Simulation summary

InGaPSb (Pmm2)
functional: GGA-PBEsol
VRH shear modulus G: 30.10 GPa
isotropic Young's modulus in the Voigt–Reuss–Hill (VRH) scheme: 76.90 GPa
Poisson's ratio (Hill): 0.277
empirical-model Hv: 4.546 GPa
longitudinal sound speed in the polycrystalline material: 4.327 km s⁻¹
polycrystalline transverse sound velocity: 2.402 km s⁻¹

Cu2AlGaO4 (P-3m1)
functional: r²SCAN
VRH shear modulus G: 74.77 GPa
isotropic Young's modulus in the Voigt–Reuss–Hill (VRH) scheme: 197.2 GPa
single-crystal elastic constant C11: 285.2 GPa
single-crystal elastic constant C12: 87.32 GPa
single-crystal elastic constant C13: 101.6 GPa

PbSi2N4 (P21/m)
functional: PET-OMAD-S (machine-learned potential)
VRH shear modulus G: 56.94 GPa
isotropic Young's modulus in the Voigt–Reuss–Hill (VRH) scheme: 153.6 GPa
Poisson's ratio (Hill): 0.349
longitudinal sound speed in the polycrystalline material: 6.484 km s⁻¹
polycrystalline transverse sound velocity: 3.122 km s⁻¹
θD^el: 444.7 K

HfTi3S8 (hafnium titanium sulfide) (P-4m2)
functional: GFN1-xTB (tight binding)
VRH shear modulus G: 28.43 GPa
isotropic Young's modulus in the Voigt–Reuss–Hill (VRH) scheme: 77.16 GPa
single-crystal elastic constant C11: 135.8 GPa
single-crystal elastic constant C12: 88.44 GPa
single-crystal elastic constant C13: 52.65 GPa
single-crystal elastic constant C33: 151.1 GPa

HgZnTe2 (P63mc)
functional: Stillinger-Weber (force field)
VRH shear modulus G: 17.08 GPa
isotropic Young's modulus in the Voigt–Reuss–Hill (VRH) scheme: 45.81 GPa
single-crystal elastic constant C11: 77.63 GPa
single-crystal elastic constant C12: 38.72 GPa
single-crystal elastic constant C13: 32.90 GPa
single-crystal elastic constant C33: 69.34 GPa

HfV2Si3 (hafnium vanadium silicide) (Cmmm)
functional: PET-OMAD-S (machine-learned potential)
VRH shear modulus G: 53.45 GPa
isotropic Young's modulus in the Voigt–Reuss–Hill (VRH) scheme: 143.4 GPa
Poisson's ratio (Hill): 0.342
longitudinal sound speed in the polycrystalline material: 5.578 km s⁻¹
polycrystalline transverse sound velocity: 2.736 km s⁻¹
θD^el: 378.4 K

Ga3PAs2 (Imm2)
functional: GGA-PBEsol
VRH shear modulus G: 46.44 GPa
isotropic Young's modulus in the Voigt–Reuss–Hill (VRH) scheme: 115.3 GPa
Poisson's ratio (Hill): 0.241
empirical-model Hv: 7.013 GPa
longitudinal sound speed in the polycrystalline material: 5.242 km s⁻¹

CdHgSe2 (P-4m2)
functional: GGA-PBE
remark: doubtful
VRH shear modulus G: 13.92 GPa
isotropic Young's modulus in the Voigt–Reuss–Hill (VRH) scheme: 37.77 GPa
single-crystal elastic constant C11: 67.26 GPa
single-crystal elastic constant C12: 26.19 GPa
single-crystal elastic constant C13: 38.70 GPa
single-crystal elastic constant C33: 54.08 GPa

Ge3S2Se (P-3m1)
functional: GGA-PBE
VRH shear modulus G: 46.32 GPa
isotropic Young's modulus in the Voigt–Reuss–Hill (VRH) scheme: 110.8 GPa
single-crystal elastic constant C11: 118.5 GPa
single-crystal elastic constant C12: 25.26 GPa
single-crystal elastic constant C13: 38.89 GPa
single-crystal elastic constant C33: 104.8 GPa

C3Si (P-4m2)
functional: SevenNet-0 (machine-learned potential)
remark: doubtful: it relaxed to a cell whose proportions differ from the given one's by over 8%
VRH shear modulus G: 212.1 GPa
isotropic Young's modulus in the Voigt–Reuss–Hill (VRH) scheme: 513.4 GPa
single-crystal elastic constant C11: 621.9 GPa
single-crystal elastic constant C12: 22.47 GPa
single-crystal elastic constant C13: 209.3 GPa
single-crystal elastic constant C33: 546.1 GPa

hcp elemental ruthenium
functional: EAM (force field)
VRH shear modulus G: 192.4 GPa
isotropic Young's modulus in the Voigt–Reuss–Hill (VRH) scheme: 506.4 GPa
single-crystal elastic constant C11: 680.3 GPa
single-crystal elastic constant C12: 323.6 GPa
single-crystal elastic constant C13: 333.6 GPa
single-crystal elastic constant C33: 790.9 GPa
measured: shear modulus 176 GPa, Young's modulus 413.8 GPa (hcp), C11 563 GPa, C12 187.4 GPa (hexagonal, single crystal, 293 K, ultrasonic), C13 168.2 GPa (hcp, single crystal, 298 K), C33 624.2 GPa (hcp)

LaYAl2O6 (P4/mmm)
functional: GGA-PBE
VRH shear modulus G: 131.2 GPa
isotropic Young's modulus in the Voigt–Reuss–Hill (VRH) scheme: 321.9 GPa
single-crystal elastic constant C11: 343.0 GPa
single-crystal elastic constant C12: 127.9 GPa
single-crystal elastic constant C13: 120.9 GPa

ScPb2TaO6 (scandium lead tantalum oxide) (Amm2)
functional: MACE-MPA-0 (machine-learned potential)
VRH shear modulus G: 52.05 GPa
isotropic Young's modulus in the Voigt–Reuss–Hill (VRH) scheme: 133.8 GPa

AgBeAs (silver beryllium arsenide) (P63/mmc)
functional: GGA-PBEsol
remark: doubtful
VRH shear modulus G: 24.95 GPa
isotropic Young's modulus in the Voigt–Reuss–Hill (VRH) scheme: 69.58 GPa
single-crystal elastic constant C11: 181.0 GPa
single-crystal elastic constant C12: 139.7 GPa
single-crystal elastic constant C13: 72.70 GPa
single-crystal elastic constant C33: 119.9 GPa

MgHgZn3S5 (magnesium mercury zinc sulfide) (R3m)
functional: SevenNet-l3i5+D3(BJ) (machine-learned potential)
VRH shear modulus G: 21.12 GPa
isotropic Young's modulus in the Voigt–Reuss–Hill (VRH) scheme: 57.39 GPa
single-crystal elastic constant C11: 95.92 GPa
single-crystal elastic constant C12: 54.74 GPa
single-crystal elastic constant C13: 47.57 GPa
single-crystal elastic constant C33: 117.3 GPa

Ba2Si (Fm-3m)
functional: r²SCAN+D3(BJ)
VRH shear modulus G: 12.06 GPa
isotropic Young's modulus in the Voigt–Reuss–Hill (VRH) scheme: 30.87 GPa
single-crystal elastic constant C11: 51.97 GPa
single-crystal elastic constant C12: 9.14 GPa
single-crystal elastic constant C44: 8.04 GPa

TaNb4N5 (Amm2)
functional: MACE-MPA-0 (machine-learned potential)
VRH shear modulus G: 174.8 GPa
isotropic Young's modulus in the Voigt–Reuss–Hill (VRH) scheme: 458.6 GPa
Poisson's ratio (Hill): 0.312
longitudinal sound speed in the polycrystalline material: 8.212 km s⁻¹
polycrystalline transverse sound velocity: 4.295 km s⁻¹
θD^el: 644.9 K

cubic perovskite strontium hafnium oxide
functional: LDA
VRH shear modulus G: 115.3 GPa
isotropic Young's modulus in the Voigt–Reuss–Hill (VRH) scheme: 288.1 GPa
single-crystal elastic constant C11: 412.4 GPa
single-crystal elastic constant C12: 81.17 GPa
single-crystal elastic constant C44: 90.14 GPa
measured: SrHfO3 (Pnma): Young's modulus 219.8 GPa (polycrystal); SrHfO3 (orthorhombic perovskite, Pnma): shear modulus 87.9 GPa (ceramic, 298 K, 91% dense, ultrasonic pulse-echo)

Ca2SbBr (P-6m2)
functional: PET-OMat-S (machine-learned potential)
VRH shear modulus G: 10.01 GPa
isotropic Young's modulus in the Voigt–Reuss–Hill (VRH) scheme: 26.66 GPa
Poisson's ratio (Hill): 0.332

Ga2NAs (P-4m2), in the Ga2NP lattice
functional: PET-OMat-S (machine-learned potential)
VRH shear modulus G: 58.80 GPa
isotropic Young's modulus in the Voigt–Reuss–Hill (VRH) scheme: 152.0 GPa
single-crystal elastic constant C11: 238.0 GPa
single-crystal elastic constant C12: 42.84 GPa
single-crystal elastic constant C13: 89.71 GPa
single-crystal elastic constant C33: 178.5 GPa

Sn5Ge2Si5 (P3m1)
functional: PET-OMat-S (machine-learned potential)
VRH shear modulus G: 21.12 GPa
isotropic Young's modulus in the Voigt–Reuss–Hill (VRH) scheme: 55.49 GPa
single-crystal elastic constant C11: 76.35 GPa
single-crystal elastic constant C12: 23.83 GPa
single-crystal elastic constant C13: 42.11 GPa
single-crystal elastic constant C33: 84.89 GPa

SnPtS4 (P2/m)
functional: PET-OMat-S+D3(BJ) (machine-learned potential)
VRH shear modulus G: 31.43 GPa
isotropic Young's modulus in the Voigt–Reuss–Hill (VRH) scheme: 77.41 GPa
Poisson's ratio (Hill): 0.231

RhCo3 (Cmc21)
functional: SevenNet-0 (machine-learned potential)
VRH shear modulus G: 57.12 GPa
isotropic Young's modulus in the Voigt–Reuss–Hill (VRH) scheme: 154.0 GPa
Poisson's ratio (Hill): 0.348
longitudinal sound speed in the polycrystalline material: 4.964 km s⁻¹
polycrystalline transverse sound velocity: 2.394 km s⁻¹
θD^el: 353.4 K

YNi4Al (P-6m2)
functional: SevenNet-0 (machine-learned potential)
VRH shear modulus G: 59.99 GPa
isotropic Young's modulus in the Voigt–Reuss–Hill (VRH) scheme: 157.0 GPa
single-crystal elastic constant C11: 200.3 GPa
single-crystal elastic constant C12: 98.51 GPa
single-crystal elastic constant C13: 97.04 GPa
single-crystal elastic constant C33: 247.6 GPa

NbP4 (niobium phosphide) (P4/mmm)
functional: MACE-MPA-0 (machine-learned potential)
VRH shear modulus G: 64.97 GPa
isotropic Young's modulus in the Voigt–Reuss–Hill (VRH) scheme: 167.2 GPa
highest Γ-point phonon frequency of the simulation cell: 419.9 cm^-1
Poisson's ratio (Hill): 0.287
longitudinal sound speed in the polycrystalline material: 7.062 km s⁻¹
polycrystalline transverse sound velocity: 3.863 km s⁻¹

NaTi2CAs (P4mm)
functional: MACE-MPA-0 (machine-learned potential)
VRH shear modulus G: 15.30 GPa
isotropic Young's modulus in the Voigt–Reuss–Hill (VRH) scheme: 42.25 GPa
single-crystal elastic constant C11: 108.8 GPa
single-crystal elastic constant C12: 73.16 GPa
single-crystal elastic constant C13: 23.76 GPa
single-crystal elastic constant C33: 89.37 GPa

Pb2SSe (R-3m)
functional: PET-MAD-S 1.6 (machine-learned potential)
VRH shear modulus G: 24.65 GPa
isotropic Young's modulus in the Voigt–Reuss–Hill (VRH) scheme: 63.82 GPa
single-crystal elastic constant C11: 83.78 GPa
single-crystal elastic constant C12: 30.10 GPa
single-crystal elastic constant C13: 41.97 GPa
single-crystal elastic constant C33: 70.07 GPa

Ga5P4As (I-4)
functional: GFN1-xTB (tight binding)
VRH shear modulus G: 35.74 GPa
isotropic Young's modulus in the Voigt–Reuss–Hill (VRH) scheme: 90.97 GPa
single-crystal elastic constant C11: 107.5 GPa
single-crystal elastic constant C12: 42.87 GPa
single-crystal elastic constant C13: 49.83 GPa
single-crystal elastic constant C33: 100.4 GPa

fcc La (Fm-3m)
functional: PET-OMat-S (machine-learned potential)
VRH shear modulus G: 11.04 GPa
isotropic Young's modulus in the Voigt–Reuss–Hill (VRH) scheme: 28.25 GPa
structural energy difference ΔE relative to the hcp phase: -37.95 meV/atom
Poisson's ratio (Hill): 0.280
longitudinal sound speed in the polycrystalline material: 2.394 km s⁻¹
polycrystalline transverse sound velocity: 1.324 km s⁻¹
measured: Poisson's ratio 0.28 (fcc, polycrystal, derived from measured elastic moduli); La (P63/mmc): shear modulus 14.71 GPa, longitudinal speed of sound 2.69 km/s, transverse speed of sound 1.5 km/s; La (α, P63/mmc): Young's modulus 39.2 GPa

Sn2TeS (P4/mmm), in the Pb2TeS lattice
functional: GGA-PBE
VRH shear modulus G: 23.58 GPa
isotropic Young's modulus in the Voigt–Reuss–Hill (VRH) scheme: 56.78 GPa
single-crystal elastic constant C11: 61.96 GPa
single-crystal elastic constant C12: 26.91 GPa
single-crystal elastic constant C13: 6.48 GPa
single-crystal elastic constant C33: 84.15 GPa

TaPdGe (tantalum palladium germanide) (P4/nmm)
functional: PET-MAD-S 1.6 (machine-learned potential)
VRH shear modulus G: 19.62 GPa
isotropic Young's modulus in the Voigt–Reuss–Hill (VRH) scheme: 56.45 GPa
single-crystal elastic constant C11: 167.3 GPa
single-crystal elastic constant C12: 155.7 GPa
single-crystal elastic constant C13: 109.3 GPa
single-crystal elastic constant C33: 316.9 GPa

Na4Au2CSe (Amm2)
functional: PET-OMAD-S (machine-learned potential)
VRH shear modulus G: 10.11 GPa
isotropic Young's modulus in the Voigt–Reuss–Hill (VRH) scheme: 27.80 GPa